Simulation summary

| Compound | Symmetry | Case | Method | Remark | Result | measured |
|---|---|---|---|---|---|---|
| Sc$_{4}$Sb$_{3}$AsSe$_{8}$Te$_{4}$ | R3m, rhombohedral | - | DFT-LDA | - | volume 25 Å³/atom | - |
| LaAsTe | Pnma | (010) surface, 4.1 Å film | PBEsol+D3 | - | electron affinity 4.5 eV | - |
| GaAlNAs | P3m1 | neutral N vacancy (next to 1 Al), 36-atom cell, from the pure elements | PET-OMat-S (machine-learned potential) | - | formation energy 2.1 eV | - |
| NiAgAl$_{2}$ | C2/m, monoclinic | (010) surface plane, thickness t = 7.1 Å | DFT (PBE) | - | mean distance to the nearest neighbour 2.536 Å; distance between the film's outermost nuclei 5.821 Å; shortest distance between two atoms 2.417 Å | - |
| Pb$_{4}$Al$_{2}$TaNbO$_{12}$ | I4/mmm, tetragonal | neutral native Al interstitial, pure-element reservoirs, 40-atom supercell | SevenNet-0 (machine-learned potential) | - | formation energy 1.3 eV | - |
| ScVSi$_{2}$S$_{2}$ | P4mm, tetragonal | substitutional Ti on the vanadium site, 1 in every 4 substituted | DFT (PBEsol) | doubtful: it includes the strain energy of another functional's geometry | substitution energy -1.5 eV | - |
| FeCo$_{2}$Pd$_{3}$ | Cm, monoclinic | - | WC | - | net magnetic moment 1.3 μB/atom | - |
| rock-salt SnAs | - | substitutional Ge on the As site, 1 in every 16 substituted | DFT-LDA | - | substitution energy 0.5 eV | - |
| Cd$_{5}$S$_{3}$SeTe | R3m, rhombohedral | (11$\bar{2}$0) surface plane, thickness t = 4.2 Å | PBE+D3(BJ) | - | electron affinity 3.5 eV | - |
| YInO$_{3}$ | R32, rhombohedral | substitutional P on the O site (site 1 of 2), 1 in every 18 substituted | PW91 | - | theoretical widest gap near the Fermi level 0.351 eV; theoretical gap between filled and empty levels 0.208 eV | undoped YInO3 (P63cm): band gap = 3.8 eV (powder, diffuse reflectance edge) |
| BeAgGaS$_{3}$ | P$\bar{1}$, triclinic | (100) surface plane, thickness t = 14.6 Å | HSE06@PBE | - | electron affinity 5.2 eV | - |
| CaNi$_{2}$P$_{2}$ | I4/mmm, tetragonal | - | DFT (PBEsol) | - | density of states within about 0.4 eV of the Fermi level 0.470 states/eV per atom | - |
| W$_{2}$Mo$_{2}$S$_{7}$Se | Pm, monoclinic | neutral Se-on-S antisite (site 6 of 7), pure-element reservoirs, 24-atom supercell | DFT (PBE) | doubtful: it includes the strain energy of another functional's geometry | formation energy 0.6 eV | - |
| Mg$_{4}$AlSb | R$\bar{3}$m, rhombohedral | neutral native Mg interstitial, 24 atoms per supercell | DFT (PBE) | doubtful | density of states within about 0.4 eV of the Fermi level 0.269 states/eV per atom | - |
| CrSi | P213 | - | DFT (PBE) | - | density of states within about 0.2 eV of the Fermi level 1.028 states/eV per atom; spin polarisation near the Fermi level 9.87 %; largest spin moment on one atom 0.422 μB | - |
| CdZn$_{2}$Te$_{3}$ | P3m1, trigonal | neutral Zn-on-Cd antisite, 24 atoms per supercell | HSE06@PBE | - | theoretical widest gap near the Fermi level 1.647 eV; theoretical gap between filled and empty levels 1.647 eV | - |
| MgZnAl$_{4}$O$_{8}$ | I$\bar{4}$m2, tetragonal | - | DFT (PBEsol) | - | lattice constant a 5.729 Å; lattice constant c 8.101 Å | - |
| CeSn$_{3}$ | - | film with its surfaces parallel to the (111) planes, thickness ≈ 8 Å, Y substituted for the outermost Ce | DFT (PBEsol) | - | net magnetic moment 0.1 μB/atom | - |
| 4H-CdI2 | P63mc | sheet, 1 layer | r²SCAN+D3(BJ) | - | cleavage energy 0.2 J/m2 | - |
| Pt$_{4}$SSe$_{7}$ | Pm, monoclinic | - | r²SCAN+D3(BJ) | - | density of states within about 0.4 eV of the Fermi level 0.196 states/eV per atom | - |
| delafossite LaCuO2 | R-3m | (11-20) surface, 7.6 Å film | HSE06 hybrid DFT | - | theoretical band gap 3.5 eV | - |
| CdZn$_{2}$O$_{3}$ | P3m1, trigonal | (11$\bar{2}$0) surface plane, thickness t = 5.1 Å | MACE-MPA-0 (machine-learned potential) | - | surface energy 0.8 J/m2 | - |
| rutile GeO2 | P42/mnm | Sb substituting for Ge, 12.5% Sb | DFT (PBEsol) | doubtful | mean distance from the doped site to its 6 nearest neighbours 2.022 Å | - |
| orthorhombic NiGe | Pnma, orthorhombic | (100) surface plane, thickness t = 5.3 Å | DFT (PBEsol) | - | density of states within about 0.2 eV of the Fermi level 0.634 states/eV per atom | - |
| Hf2PS2Cl | Pm | sheet, 2 layers | optB86b-vdW | doubtful | ionization energy 5.5 eV | - |
| LuNi2B2C | I4/mmm | (100) surface, 7.0 Å film | MACE-MPA-0 (machine-learned potential) | - | surface energy 2.0 J/m2 | - |
| 3R-WS2 | R3m | sheet, 5 layers | HSE06@PBE | doubtful | ionization energy 5.3 eV | WS2 (R3m): ionisation energy = 5.74 eV (film, 1 layer) |
| CrNiTe$_{2}$ | Imm2, orthorhombic | (010) surface plane, thickness t = 11.4 Å | DFT (PBEsol) | doubtful: it includes the strain energy of another functional's geometry | surface energy 1.0 J/m2 | - |
| CdI2-type GeI$_{2}$ | - | ultrathin sheet, 1L nanosheet | rev-vdW-DF2 | - | ionization energy 6.1 eV | - |
| Ti$_{5}$C$_{2}$N$_{3}$ | C2/m, monoclinic | (100) surface plane, thickness t = 13.1 Å | PET-MAD-S 1.6 (machine-learned potential) | - | surface energy 4.4 J/m2 | - |
| Ba2LaSbO6 | R-3 | N substituting for O, 1 in 24 | r²SCAN+D3(BJ)-ATM | - | net spin moment of the cell 1 μB; largest spin moment on one atom 0.643 μB | - |
| Cd$_{2}$ZnSeSTe | Pmm2, orthorhombic | substitutional N on the S site (next to 2 Cd and 2 Zn), 1 in every 4 substituted | DFT (PBEsol) | - | theoretical gap between filled and empty levels 0.000 eV | - |